Simulation summary

## wolframite-type ScTaO₄, Nb replacing Ta, 1 in 4
r²SCAN results
lattice constant a: 4.810 Å
lattice constant b: 5.689 Å
lattice constant c: 5.107 Å
mean distance from the doped site to its 6 nearest neighbours: 2.009 Å
change in volume per atom: -0.006 %

## HfZr₄TiN₆ (P3m1), Se replacing N (site 1 of 6), 1 in 18
r²SCAN results
lattice constant a: 3.245 Å
lattice constant c: 15.82 Å
mean distance from the doped site to its 6 nearest neighbours: 2.550 Å
change in volume per atom: 3.889 %

## Nb2V3Al (R-3m)
r²SCAN results
lattice constant a: 4.902 Å
lattice constant c: 13.15 Å

## SrPdF5 (C2/c), Au substituting for Pd, 16.7% Au
PBEsol results
lattice constant a: 9.539 Å
lattice constant b: 6.586 Å
lattice constant c: 8.463 Å
mean distance from the doped site to its 6 nearest neighbours: 2.134 Å
change in volume per atom: 1.879 %

## Hf4Zr3CN6 (Cm), F substituting for N (site 6 of 6), 1 in 18
r²SCAN results
lattice constant a: 5.612 Å
lattice constant b: 3.241 Å
lattice constant c: 18.64 Å
mean distance from the doped site to its 6 nearest neighbours: 2.487 Å
change in volume per atom: 0.924 %

## YRhPtSi₂ (Cmme), Zr replacing Y, 1 in 6
r²SCAN results
lattice constant a: 5.786 Å
lattice constant b: 5.791 Å
lattice constant c: 9.890 Å
mean distance from the doped site to its 16 nearest neighbours: 3.155 Å
change in volume per atom: -0.953 %

## TiCo₂Al₂ (R3m), Mn replacing Co (next to 6 Al and 6 Co), 1 in 14
PBEsol results
lattice constant a: 2.738 Å
lattice constant c: 30.24 Å
mean distance from the doped site to its 12 nearest neighbours: 2.617 Å
change in volume per atom: 0.610 %

## Cs2AlF5 (P4/mmm), Si substituting for Al, 1 in 4
r²SCAN results
lattice constant a: 6.707 Å
lattice constant c: 3.863 Å
mean distance from the doped site to its 6 nearest neighbours: 1.703 Å
change in volume per atom: 4.242 %

## Y₂CN₂O₂ (P6₃/mmc), Si replacing C, 1 in 6
r²SCAN results
lattice constant a: 3.709 Å
lattice constant c: 16.64 Å
mean distance from the doped site to its 2 nearest neighbours: 1.572 Å
change in volume per atom: 1.792 %

## infinite-layer SrCuO₂ (P4/mmm), Er replacing Sr, 1 in 8
PBEsol results
lattice constant a: 3.893 Å
lattice constant c: 3.358 Å
mean distance from the doped site to its 8 nearest neighbours: 2.414 Å
change in volume per atom: -1.504 %

## La₂AuGe, (110)-oriented film, about 10 Å thick (on the ordered crystal's own axes)
PBEsol results
lattice constant a: 5.254 Å
lattice constant b: 7.431 Å
mean distance to the nearest neighbour: 3.073 Å
height between the outermost atoms: 8.015 Å

## Sr2GeO4 (I4/mmm)
PBEsol results
lattice constant a: 3.833 Å
lattice constant c: 12.26 Å

## PdNiZn₅ (P4/mmm), Al replacing Zn (14-fold site), 1 in 20
PBEsol results
lattice constant a: 3.999 Å
lattice constant c: 6.139 Å
mean distance from the doped site to its 14 nearest neighbours: 2.764 Å
change in volume per atom: 0.357 %

## Mn₅B₂Ge (Fmmm), S replacing B, 1 in 8
r²SCAN results
lattice constant a: 8.002 Å
lattice constant b: 8.150 Å
lattice constant c: 10.77 Å
mean distance from the doped site to its 9 nearest neighbours: 2.305 Å
change in volume per atom: 2.376 %

## HfTi2Te6 (P-31m)
r2SCAN+D3(BJ) results
lattice constant a: 6.669 Å
lattice constant c: 6.608 Å
density: 6.783 g/cm³
mean distance to the nearest neighbour: 2.788 Å
mean spacing of the layers: 6.608 Å

## Ti₃Ga (Pm3̄n)
r²SCAN results
lattice constant a: 5.055 Å

## Sc₂RuBi (P4/mmm), Mn replacing Sc, 1 in 16
r²SCAN results
lattice constant a: 3.255 Å
lattice constant c: 7.968 Å
mean distance from the doped site to its 13 nearest neighbours: 3.096 Å
change in volume per atom: -0.152 %

## Hf₅Co₂Au (I4/mcm), Cu replacing Au, 1 in 4
r²SCAN results
lattice constant a: 7.179 Å
lattice constant c: 11.26 Å
mean distance from the doped site to its 10 nearest neighbours: 2.913 Å
change in volume per atom: -0.902 %

## Ga₃Al₂N₂P₃ (Cm)
HSE06 results
lattice constant a: 11.95 Å
lattice constant b: 3.559 Å
lattice constant c: 8.741 Å
density: 3.977 g/cm³
mean distance to the nearest neighbour: 2.067 Å
β of the conventional cell: 120.4 °

## wurtz-stannite Ag₂CdSiS₄, Pb replacing Ag, 1 in 8
r²SCAN results
lattice constant a: 7.586 Å
lattice constant b: 7.203 Å
lattice constant c: 6.675 Å
mean distance from the doped site to its 4 nearest neighbours: 2.902 Å
change in volume per atom: 2.461 %

## SrThBr₆, S replacing Br (next to 2 Th) in a sheet, 1 in 24
HSE06 results
lattice constant a: 4.341 Å
lattice constant b: 9.259 Å
height between the outermost atoms: 9.841 Å
mean distance from the doped site to its 2 nearest neighbours: 2.828 Å
change in area per atom: -1.204 %

## Ba3SrTa2O9 (P-3m1), Cs substituting for Ba (12-fold site), 11.1% Cs
r²SCAN results
lattice constant a: 6.024 Å
lattice constant c: 7.412 Å
mean distance from the doped site to its 12 nearest neighbours: 3.110 Å
change in volume per atom: -0.055 %

## Cd₄HgS₃Te₂ (Cm)
HSE06 results
lattice constant a: 14.45 Å
lattice constant b: 4.358 Å
lattice constant c: 10.64 Å
density: 5.724 g/cm³
mean distance to the nearest neighbour: 2.609 Å
β of the conventional cell: 119.9 °

## Cd₂InVAs₄ (I4̄)
PBEsol results
lattice constant a: 5.983 Å
lattice constant c: 11.53 Å

## PdPt₉Al₆ (Cm), middle pair
r²SCAN results
lattice constant a: 10.83 Å
lattice constant b: 7.968 Å
lattice constant c: 10.75 Å
shortest distance between the two Pd atoms: 3.330 Å

## Cd₃HgSeTe₃ (P3m1), As replacing Te (next to 4 Cd), 1 in 12
r²SCAN results
lattice constant a: 4.526 Å
lattice constant c: 14.94 Å
mean distance from the doped site to its 4 nearest neighbours: 2.591 Å
change in volume per atom: -1.738 %

## Cs₄KLiFe₂F₁₂ (R3̄m), Pb replacing Fe, 1 in 4
r²SCAN results
lattice constant a: 6.394 Å
lattice constant c: 31.50 Å
mean distance from the doped site to its 6 nearest neighbours: 2.228 Å
change in volume per atom: 3.909 %

## YTlP₂Se₆ (P2₁)
r²SCAN results
lattice constant a: 6.814 Å
lattice constant b: 7.610 Å
lattice constant c: 10.38 Å
expt.: a = 6.767, b = 7.544, c = 10.218 Å (single crystal, single-crystal X-ray diffraction, on the paper's own axes)

## WAlO4 (C2/m), Nb substituting for Al, 1 in 8
r²SCAN results
lattice constant a: 9.235 Å
lattice constant b: 5.695 Å
lattice constant c: 4.616 Å
mean distance from the doped site to its 6 nearest neighbours: 1.987 Å
change in volume per atom: 2.134 %

## Sc6Se2S3 (C2/m), P substituting for S (site 2 of 2), 1 in 9
r²SCAN results
lattice constant a: 6.418 Å
lattice constant b: 11.11 Å
lattice constant c: 6.510 Å
mean distance from the doped site to its 6 nearest neighbours: 2.553 Å
change in volume per atom: 0.521 %

## Rb₂NaInI₄ (P2/m), Br replacing I (next to 2 In, 1 Na and 3 Rb), 1 in 16
HSE06 results
lattice constant a: 8.692 Å
lattice constant b: 4.995 Å
lattice constant c: 8.739 Å
mean distance from the doped site to its 6 nearest neighbours: 3.422 Å
change in volume per atom: -1.060 %

## chalcopyrite AgAlS₂, Rh replacing Ag, 1 in 10
r²SCAN results
lattice constant a: 5.705 Å
lattice constant c: 10.35 Å
mean distance from the doped site to its 4 nearest neighbours: 2.447 Å
change in volume per atom: -0.838 %